Calculations on Mg3MoP4 (Pmn21) (+1% uniaxial strain along [100], other dimensions held) with optB86b-vdW yield a calculated min. direct gap of 0.978 eV. Calculations on L12-ordered Ni3Co (+1.6% equibiaxial strain in (001)) with r²SCAN+rVV10 (remark: doubtful: the cells may be in different spin or electronic states, so their differences needn't come from the stated change) yield a DOS near EF (about ±0.2 eV) of 1.114 states/eV per atom, a mean Fermi speed of 2.779 10⁵ m/s, a near-EF spin polarization of -76.36 %, a maximum site-projected spin moment of 2.042 Bohr magnetons, an elastic strain energy of 0.554 meV/atom and a direction-averaged in-plane stress σip (positive for tension) of 0.568 GPa. Measurements on unstrained Ni3Co (alloy, Fm-3m) find an ordered moment of 1.9 μB (for Co, neutron diffuse scattering). Calculations on tetragonal RbLiWO4 (I-4) (-2.4% [001] uniaxial strain) with r²SCAN0 yield an atomic volume of 18.2 Å³ per atom. With N12, we obtain for orthorhombic Mo2Al (Fmmm) a calculated band gap of 0.00 eV. Calculations on tetragonal Mg2SnSiN4 (I-42m) with PET-OMAD-S (machine-learned potential) yield a compression modulus of 151 GPa. Calculations on monoclinic Na2MgZrSe4 (P2/m) with MS0 yield an atomic volume of 23.1 Å³ per atom. With r²SCAN+SOC, we obtain for hexagonal HfCuSn (P63mc) (-2% [1-100] uniaxial strain) a DOS near EF (about ±0.2 eV) of 0.362 states/eV per atom. Calculations on hexagonal KTaO2 (P63/mmc) with r²SCAN yield a lowest ω_opt(Γ) (< 0 if imaginary) of 54.27 1/cm, a mean high-frequency relative permittivity of 7.257 and a polarization-averaged long-wavelength refractive index of 2.694. Calculations on Mo2ReS5Te (Cm) with LAK yield a DOS near EF (about ±0.4 eV) of 0.301 states/eV per atom. With PET-OMat-S (machine-learned potential), we obtain for cubic RuRhCdSn (F-43m) (at the lattice parameters of RuRhZnSn) (remark: without LO-TO splitting) a highest Γ-point phonon frequency of 224 1/cm. With r²SCAN, we obtain for tetragonal GaAl5P6 (P-4m2) an atomic volume of 20.4 Å³ per atom. With HSE, we obtain for Sc2GaN3 (Immm) (+2.4% biaxial strain in the (001) plane, other dimensions held) a calculated min. direct gap of 2.963 eV. With PET-OMat-S (machine-learned potential), we obtain for HfIr2Si2 (I4/mmm) an atomic volume of 15.6 Å³ per atom. With GGA-PBEsol, we obtain for Mg4SO3 (Amm2) an ω_max(Γ) of the simulation cell of 582.4 1/cm and a ΔE_mix vs. P42/mnm MgS and P42/mnm MgO of 109.8 meV/atom. Calculations on NaLiRaSnSe4 (I-4) with GGA-PBEsol yield a directionally averaged hole effective mass (harmonic mean) of 1.176 m₀, a Voigt–Reuss–Hill shear modulus of 14.68 GPa, an aggregate Young's modulus Y (VRH) of 38.09 GPa, an ω_max(Γ) of the simulation cell of 337.7 1/cm, a ΔE_mix vs. I-42m Li2RaSnSe4 and I-42m Na2RaSnSe4 of -10.21 meV/atom and a Hill-averaged Poisson ratio of 0.297. Calculations on Ta2CO (P-3m1) with SevenNet-l3i5 (machine-learned potential) yield an atomic volume of 11.3 Å³ per atom.